Task: estimate the PBE result for a neutral Rh vacancy in CuRh2Se4 (I41/amd) (28-atom cell).
Answer: density of electronic states g(E) within roughly 0.4 eV on either side of the Fermi level 0.521 states/eV per atom

Q: What does r²SCAN give for hafnium molybdenum tungsten nitride (Hf<sub>3</sub>Mo<sub>2</sub>WN<sub>6</sub>) (P-62m, No. 189)?
A: The density of electronic states g(E) within roughly 0.4 eV on either side of the Fermi level is 0.440 states/eV per atom and the excess enthalpy over a mechanical mixture of P-6m2 HfWN<sub>2</sub> and P-6m2 HfMoN<sub>2</sub> is -1.504 meV atom⁻¹.

Q: What does GFN1-xTB (tight binding) give for CuPt-ordered GaP<sub>0.5</sub>As<sub>0.5</sub> (R3m, No. 160)?
A: The highest zone-center phonon frequency of the computed cell is 333.7 1/cm.

Task: estimate the PBEsol+D3(BJ) result for the (010) surface of InGa4PSb4 (Cm) (8.6 Å film) (remark: doubtful: it includes the strain energy of another functional's geometry).
Answer: surface energy per unit area 0.80 J/m^2

Task: estimate the PBEsol result for the (0001) surface of lutetium oxide (Lu<sub>2</sub>O<sub>3</sub>) (P-3m1, No. 164) (film 11.3 angstroms in thickness) (remark: doubtful).
Answer: surface energy per unit area 0.93 J/m^2

Q: What does PBE0@PBE give for the (10-10) surface of cesium magnesium chloride (CsMgCl<sub>3</sub>) (P6<sub>3</sub>/mmc, No. 194) (film 12.5 angstroms in thickness)?
A: The EA is 0.48 eV.

Q: What does PET-MAD-S 1.6 (machine-learned potential) give for CsCl-type ZrOs?
A: The V/N is 17.5 Å3/atom.
Experiment gives it a volume of 17.37 Å³/atom (diffraction).

Q: What does r²SCAN give for neutral O<sub>i</sub> in sodium manganese oxide (NaMnO<sub>2</sub>) (P2/c, No. 13) (32-atom simulation cell, with respect to the elemental phases) (remark: doubtful: it includes the strain energy of another functional's geometry)?
A: The defect formation energy is 1.49 eV.

Task: estimate the PBEsol result for W substituting for Zr in alpha-ZrSi (Pnma) (12.5% W).
Answer: cell length a 6.837 angstrom, b 3.758 angstrom, c lattice constant 5.221 angstrom, ⟨d⟩ from the doped site to its 7 NNs 2.690 angstrom and volumetric strain based on volume per atom -2.946 %

Task: estimate the HSE06@PBE result for Se<sub>S</sub> in ordered Zn<sub>0.25</sub>Cd<sub>0.75</sub>S (P-43m, No. 215) (1 in every 16 substituted).
Answer: calculated maximum gap around the Fermi energy 2.052 eV and calculated ε(lowest unoccupied) − ε(highest occupied) 2.052 eV

Q: What does LAK give for TaNbMo2As8 (P1) (remark: doubtful: it includes the strain energy of another functional's geometry)?
A: The excess enthalpy over a mechanical mixture of Cm NbMoAs<sub>4</sub> and Cm TaMoAs<sub>4</sub> is -0.236 meV atom⁻¹.

Q: What does r2SCAN+rVV10 give for a free-standing 2D crystal of lead oxide (PbO) (P4/nmm, No. 129) (3-layer)?
A: The EA is 2.49 eV.